{"formula": "intermetallic MgAg6Al", "sg": "P4/mmm", "xc": "DFT (PBEsol)", "lowest zone-centre optic mode frequency (negative when imaginary) [cm^-1]": 59.04}
{"formula": "tin disulfide", "sg": "P2_1/c", "xc": "DFT (PBEsol)", "effective mass of electrons [m₀]": 0.28}
{"formula": "Ge3O8Sn2", "sg": "C2/m", "xc": "DD-RSH-CAM", "theoretical lowest direct bandgap [eV]": 5.617}
{"formula": "strontium lutetium iron oxide (Sr2LuFeO6)", "sg": "Fm-3m", "case": "-1% biaxial strain in the (001) plane", "xc": "MACE-MPA-0 (machine-learned potential)", "remark": "not the ground state", "E_strain [meV per atom]": 2.030, "mean biaxial stress (tension positive) [GPa]": -2.500}
{"formula": "BSn3Zr5", "sg": "P6_3/mcm", "case": "-0.5% uniaxial strain along [1-100]", "xc": "DFT (PBEsol)", "electronic DOS in a window of about ±0.4 eV centered on the Fermi energy [states/eV per atom]": 0.586, "E_strain [meV per atom]": 0.367, "tension-positive uniaxial stress [GPa]": -1.079}
{"formula": "bcc iron", "case": "spins 120° spiral", "xc": "DFT (PBEsol)", "magnetization M [μB/atom]": 0.00, "measured": "Fe (bcc, Im-3m): saturation moment per atom 2.2 μB"}
{"formula": "CoNi12Au3", "sg": "P4/mmm", "xc": "r2SCAN meta-GGA", "electronic DOS in a window of about ±0.4 eV centered on the Fermi energy [states/eV per atom]": 1.165, "spin polarization P close to the Fermi level [%]": -73.40, "largest on-site spin moment [Bohr magnetons]": 2.126}
{"formula": "NbZnI4", "sg": "C2/m", "case": "on the lattice of NbCdI4", "xc": "vdW-DF-cx", "theoretical band gap E_g [eV]": 0.00}
{"formula": "La4SnSbTe2", "sg": "P2/m", "case": "on the lattice of La4SnAsTe2", "xc": "r2SCAN meta-GGA", "Θ_D (elastic) [K]": 230.3}
{"formula": "Ag3Ba3CaPd3Sr2", "sg": "C2", "case": "-1% biaxial strain in the (100) plane", "xc": "r2SCAN meta-GGA", "lattice parameter a [Å]": 10.48, "cell length b [Å]": 11.63, "lattice constant c [Å]": 6.390, "density [g/cm^3]": 5.828, "nearest-neighbor distance averaged over all atoms [Å]": 3.035, "min. Ca–1NN distance [Å]": 3.130}
{"formula": "intermetallic CoFeAl", "sg": "I4mm", "xc": "SevenNet-l3i5 (machine-learned potential)", "remark": "doubtful: it relaxed to a cell whose proportions differ from the given one's by over 8%", "lowest zone-centre optic mode frequency (negative when imaginary) [cm^-1]": 218.9}
{"formula": "C4Ge2Hf3Pb3", "sg": "Pmm2", "xc": "HSE06 hybrid DFT", "theoretical band gap E_g [eV]": 0.00}
{"formula": "Cl2F2Ru", "sg": "Cmmm", "xc": "rVV10", "remark": "not the ground state; without LO-TO splitting", "ω_max(Γ) [cm^-1]": 610}
{"formula": "orthorhombic cadmium titanate", "sg": "Pnma", "xc": "evGW@r2SCAN", "theoretical band gap E_g [eV]": 4.03, "measured": "band gap 2.8 eV (powder, diffuse reflectance)"}
{"formula": "intermetallic RuSn2", "sg": "Fm-3m", "xc": "HSE12s", "B_0 [GPa]": 127}
{"formula": "Ag2F8Sb", "sg": "C2/m", "xc": "HSE06+D3(BJ)", "theoretical band gap E_g [eV]": 0.00}